stishovite (silicon dioxide) (P42/mnm) by RPBE → theoretical band-gap energy 5.08 eV; vs observed: optical gap = 8.75 eV (single crystal, 290 K, optical absorption threshold)